Calculated properties

Compound; Symmetry; Case; Theory; Remark; Result; experimental value
K₄Cl₃Br; R3̄m; (0001)-plane biaxial strain: +2%; DFT-PBEsol; -; computed minimum vertical band gap 4.557 eV; -
hcp elemental lithium; -; -; DFT-r2SCAN; -; cell volume per atom 21.1 Å³/atom; volume = 21.34 Å³/atom (78 K, diffraction)
W₄S₅Se₃; Pm; under biaxial strain of +3% in the (001) plane, other dimensions fixed; PBE+D3(BJ); -; computed minimum vertical band gap 1.188 eV; -
Li5Ni9P7; P-6; -; DFT-PBE; -; cell volume per atom 12.2 Å³/atom; -
NbZr₂TiO₈; C222; -; MACE-MPA-0 (machine-learned potential); -; wavenumber of the lowest-lying optical phonon at the Brillouin zone centre (negative if imaginary) -65.15 cm^-1; -
FeCo₃PdNi₃; P4̄m2; -; PW91; -; "average DOS within approximately ±0.2 eV of the Fermi level 1.108 states/eV per atom; spin polarization near the Fermi level -69.10 %; largest local magnetic moment (spin contribution) 2.611 μ_B"; -
Cs₂PbCdCl₆; P4/mmm; (001)-plane biaxial strain: +1%; DFT-PBE; -; effective mass of electrons 0.38 mₑ; -
YGaAl₂N₄; C2/m; -1% [100] uniaxial strain; DFT-r2SCAN; -; "maximum first-shell bond length around aluminum 2.294 Å; strain averaged over the two transverse directions 0.268 %"; -
Ge2STe; Pm; -0.8% biaxial strain in the (001) plane; DFT-PBE; -; wavenumber of the lowest-lying optical phonon at the Brillouin zone centre (negative if imaginary) 57.20 cm^-1; -
cubic boron monoarsenide; F4̄3m; +2.25% [001]/[110] shear strain; DFT-PBEsol; without LO-TO splitting; highest-frequency Γ mode without LO–TO splitting 702 cm^-1; unstrained BAs (zinc blende, F-43m): highest zone-centre phonon = 698 cm⁻¹ (single crystal, 294 K, Raman spectroscopy)
A-type yttrium sesquioxide; -; under biaxial strain of +1% in the (0001) plane, other dimensions fixed; revPBE; -; "hole effective mass (harmonic mean over directions) 0.937 mₑ; strain energy E_s 2.508 meV per atom; mean in-plane stress (negative in compression) 3.406 GPa"; -
Li2PbIn; P4/mmm; -; DFT-PBE; -; "Hill shear modulus 14.93 GPa; Young's modulus (Voigt–Reuss–Hill average) 38.49 GPa; elastic tensor component C11 52.39 GPa; elastic tensor component C12 11.17 GPa; elastic tensor component C13 23.42 GPa; elastic tensor component C33 55.76 GPa"; -